Formula & Symmetry & Case & Functional & Remark & Result & expt. \\
\hline
fergusonite NbLuO₄ & C2/c & - & DFT (PBEsol) & - & volume per atom 11.7 Å3/atom & - \\
SnTeSe & P-3m1 & 2 + 2 superlattice & N12-SX & - & computed bandgap energy 0.00 eV & - \\
ZnPd₄Sr₂Ge₃ & P-4m2 & - & hybrid DFT (HSE06) & - & volume per atom 19.8 Å3/atom & - \\
Ga₃In₃As₂Sb₄ & C222 & 1 + 1 superlattice & SOGGA & doubtful: it includes the strain energy of another functional's geometry & ΔH_f 0.01 eV atom⁻¹ & - \\
InSc₃Se₃S₃ & R3 & 2 + 2 superlattice & hybrid DFT (HSE06) & - & computed bandgap energy 1.91 eV & - \\
VTe2 & P-3m1 & - & SCAN+rVV10 & - & density of states N(E) averaged over approximately E_F ± 0.4 eV 0.673 states/eV per atom; spin polarisation in the vicinity of the Fermi level 73.58 %; largest on-site spin moment 1.692 μ_B & - \\
AlAg & P-6m2 & 1 + 1 superlattice & PET-MAD-S 1.6 (machine-learned potential) & - & volume per atom 16.5 Å3/atom & AlAg (R-3m): volume 17.18 Å³/atom (diffraction) \\
GaInP₂ & P-42₁m & 2 + 2 superlattice & hybrid DFT (HSE06) & - & computed bandgap energy 1.95 eV & Ga0.5In0.5P (alloy, F-43m): band gap 1.9 eV (298 K, direct, random alloy (disordered Ga/In)) \\
Pb₃In₃Ir₄ & P2/m & 1 + 1 superlattice & DFT (PBEsol) & - & ΔH_f 0.12 eV atom⁻¹ & - \\
LuSe₂ & P4/nmm & - & hybrid DFT (HSE06) & - & computed bandgap energy 0.00 eV & - \\
LaYAg2 & Fm-3m & - & PET-OMat-S (machine-learned potential) & - & ΔH_f -0.29 eV atom⁻¹ & - \\
Pb₂Si₅Ge₅ & Pm & 1 + 1 superlattice & r2SCAN-L & doubtful: it includes the strain energy of another functional's geometry & ΔH_f 0.19 eV atom⁻¹ & - \\
BaSrNi2Sn2 & P21/m & 2 + 2 superlattice & SevenNet-0 (machine-learned potential) & - & bulk modulus K 29 GPa & - \\
V2Rh & C2/m & - & PET-OMAD-S (machine-learned potential) & - & ΔH_f -0.27 eV atom⁻¹ & - \\
ZrHfCS & P-6m2 & - & DFT (PBEsol) & - & volume per atom 14.8 Å3/atom & - \\
Nb3TaTiMo2 & R3m & 1 + 1 superlattice & PET-OMat-S (machine-learned potential) & - & ΔH_f -0.07 eV atom⁻¹ & - \\
Y₂Si₃Ge₃ & C2/m & 2 + 2 superlattice & DFT (r2SCAN) & - & computed bandgap energy 0.00 eV & - \\
AuCuRh₂Ta₂ & P4mm & 2 + 2 superlattice & DFT (r2SCAN) & - & ΔH_f -0.34 eV atom⁻¹ & - \\
KNaCd2Sb2 & P-3m1 & - & SCAN & - & computed bandgap energy 0.00 eV & - \\
SnFeTaLi & F-43m & - & MACE-MPA-0 (machine-learned potential) & - & volume per atom 14.2 Å3/atom & - \\
Co₂FeMnSi₂ & Pmc2₁ & 1 + 1 superlattice & DFT (r2SCAN) & - & ΔH_f -0.38 eV atom⁻¹ & - \\
PdCuTe2Se2 & P2 & 4 + 4 superlattice & DFT (PBEsol) & - & volume per atom 21.6 Å3/atom & - \\
CoSe & - & 2D slab, two layers, turned 180°, Se over Co & rVV10 & - & E_vac − E_F 4.57 eV & - \\
SbNbO4 & Cmc21 & - & DFT (r2SCAN) & - & ΔH_f -2.31 eV atom⁻¹ & - \\